When body-centered tetragonal NbO₂ [#88] is calculated with r²SCAN, the formation energy is -2.79 eV/atom. Experimentally, it has a formation enthalpy of -796.2 kJ/mol (298 K).
When La₂Nb₃Sn₅ [#69] (no spin) is calculated with r²SCAN, the formation energy is -0.48 eV/atom.
When Cr5VO10 [P-1] is calculated with r²SCAN+U, the formation energy is -2.32 eV/atom.
When ZrRu₂O₆ [#14] is calculated with r²SCAN, the formation energy is -1.99 eV/atom.
We ran r²SCAN on Mg₃ScN₃ [#10] and found that its formation energy is -1.17 eV/atom.
We ran r²SCAN on YMo₅ [#123] and found that its formation energy is 0.20 eV/atom.
When CaMgFeTe₃ [#99] is calculated with r²SCAN, the formation energy is -0.73 eV/atom.
We ran r²SCAN on SrCrCoPdP₃ [#13] and found that its formation energy is -0.72 eV/atom.
We ran r²SCAN on Th₃P₂N₂ [#166] and found that its formation energy is -1.85 eV/atom.
We ran r²SCAN on Ti₂SiN₄ [#55] and found that its formation energy is -1.35 eV/atom.
We ran r²SCAN+rVV10 on Mg₂HfAs [#143] and found that its formation energy is -0.51 eV/atom.
When FeScTaO₅ [#4] is calculated with r²SCAN+U, the formation energy is -3.03 eV/atom.
When Na₂Rh₂Cd₂B [#139] is calculated with r²SCAN, the formation energy is -0.19 eV/atom.
We ran r²SCAN+rVV10 on Bi₂IrVTe₆ [#139] and found that its formation energy is -0.02 eV/atom.
We ran HSE06 on CaPdF₄ [#140] and found that its formation energy is -2.75 eV/atom.
When Nb₃N₄ [#63] is calculated with r²SCAN, the formation energy is -1.20 eV/atom.
We ran rev-vdW-DF2 on Ge₂Te₃ [#166] and found that its formation energy is -0.03 eV/atom.
We ran r²SCAN+rVV10 on FeTe₄ [#63] and found that its formation energy is 0.12 eV/atom.
We ran r²SCAN+rVV10 on CuRuO4 [Cmmm] and found that its formation energy is -0.91 eV/atom.
When Mn₂GaBi [#129] is calculated with r²SCAN, the formation energy is 0.01 eV/atom.
When MnFe4In5O15 [Cmcm] is calculated with r²SCAN+U+rVV10, the formation energy is -1.85 eV/atom.
When Rh₆SbTe₁₅ [#146] is calculated with r²SCAN, the formation energy is -0.41 eV/atom.
We ran r²SCAN+U on Mn₂Os₂O₇ [#98] and found that its formation energy is -1.51 eV/atom.
When MgAl₂O₄ [#63] is calculated with r²SCAN, the formation energy is -3.16 eV/atom. When MgAl2O4 (Fd-3m) is measured, the formation enthalpy is -2299 kJ/mol (298 K, NIST-JANAF thermochemical tables).
When SrC2-II [C2/c] is calculated with r²SCANh, the formation energy is -0.14 eV/atom. In the lab, SrC2 (tetragonal, I4/mmm) shows a formation enthalpy of -84.5 kJ/mol (298 K).
When YScHfSe5 [Fddd] is calculated with r²SCAN+rVV10, the formation energy is -1.86 eV/atom.
We ran r²SCAN+U+rVV10 on BiCoGeO₅ [#19] and found that its formation energy is -1.53 eV/atom.
When ordered Hg₀.₅Cd₀.₅O [#58] is calculated with r²SCAN+rVV10, the formation energy is -0.83 eV/atom.
When PtSi₂P₄ [#147] is calculated with r²SCAN+rVV10, the formation energy is -0.40 eV/atom.
We ran r²SCAN+rVV10 on Nb₂VS₄ [#51] and found that its formation energy is -1.40 eV/atom.
When GaSi [#216] is calculated with r²SCAN, the formation energy is 0.32 eV/atom.
When Ni₂SnRuO₆ [#5] is calculated with r²SCAN+U+rVV10, the formation energy is -1.31 eV/atom.